Compound, Symmetry, measured, Method, Result
Cs2TeBr6, P-3m1, -, r2SCAN, electronic permittivity by r2SCAN 3.98
LiAuI2, C2/c, -, r2SCAN+rVV10, calculated band gap 3.08 eV
Zr8Nb2Sb7, P-31m, -, PBEsol, "spin polarisation of the current, negative for the minority spin 0.0 %"
BaPo (barium polonide), "Fm-3m, #225", -, r2SCAN+rVV10, volume 45.6 Å³ per atom
cubic antiperovskite Ca3NPb, -, -, r2SCAN, volume 23.6 Å³ per atom
ZnGeAs2 (zinc germanium diarsenide), "P-4m2, #115", ZnGeAs2 (I-42d): band gap = 1.15 eV, HSE06, calculated band gap 0.19 eV
Sn2SiS4, P2/c, -, r2SCAN+rVV10, "hole mass in the heaviest direction 14.68 mₑ; holes' distance to the next band at their edge 0.68 eV; electrons' least distance to the next band, among the states near their edge 0.37 eV; holes' least distance to the next band, among the states near their edge 0.29 eV; mean hole mass within the layers 0.19 mₑ"
MgNH (magnesium imide), "P4/nmm, #129", -, "r2SCAN, averaged at 300 K", mean hole mass 1.83 mₑ
HfNd3Sb5, "P6_3/mcm, #193", -, r2SCAN+rVV10, volume 27.2 Å³ per atom
ScAlF6, R-3, -, r2SCAN, calculated band gap 7.52 eV
H2Na7O12P3, "Pmn2_1, #31", -, "PBEsol, for one domain at 0 K", size of the longitudinal piezoelectric coefficient d along c 19.2 pC/N
SrB6 (strontium boride), "Pm-3m, #221", -, r2SCAN, magnetic moment 0.00 μB per atom